* SbNbC2 in #186: PET-MAD-S 1.6 (machine-learned potential) (remark: doubtful: it relaxed to a cell whose proportions differ from the given one's by over 8%) ΔEf 0.65 eV/atom
* InNiF4 in #60: PBE+U average volume per atom 14.4 Å³ per atom
* Hg2AsCl in #160: DFT-LDA density of states within about 0.2 eV of the Fermi energy 0.167 states/eV per atom
* BaHf2W2S6 in #123: PET-OMAD-S (machine-learned potential) ΔEf -1.09 eV/atom
* wurtzite InP in #186: GW (G0W0@PBE) calculated Eg (direct) 1.055 eV [experiment: InP (P63mc): band gap = 1.42 eV (nanostructure, 300 K, photoluminescence)]
* SnGeAs2 in I-42d: AM05 average volume per atom 24.9 Å³ per atom
* Ga2B3P5 in #44, +2.4% uniaxial strain parallel to [001]: GGA-PBEsol average volume per atom 14.8 Å³ per atom
* Sr2Ti2Sb2OF2 in #139, lattice parameters set to Sr2Ti2As2OF2 values: BLYP density of states within about 0.2 eV of the Fermi energy 0.431 states/eV per atom
* Cd2Hg2S3Se in #156, biaxially strained by +2% in the (10-10) plane: r2SCAN meta-GGA average volume per atom 27.0 Å³ per atom
* ZnIn2S4 in Ama2: GGA-PBEsol ΔEf -0.64 eV/atom
* CdHgSeTe in #156, -1% uniaxial strain parallel to [0001]: Stillinger-Weber (force field) strain energy 0.601 meV/atom, uniaxial stress σ (positive in tension) -0.628 GPa
* TiSi3O8 in #160, shear strain of +3.38% between the [0001] and [1-100] directions: MACE-MPA-0 (machine-learned potential) strain energy -2.368 meV/atom, shear stress τ 1.127 GPa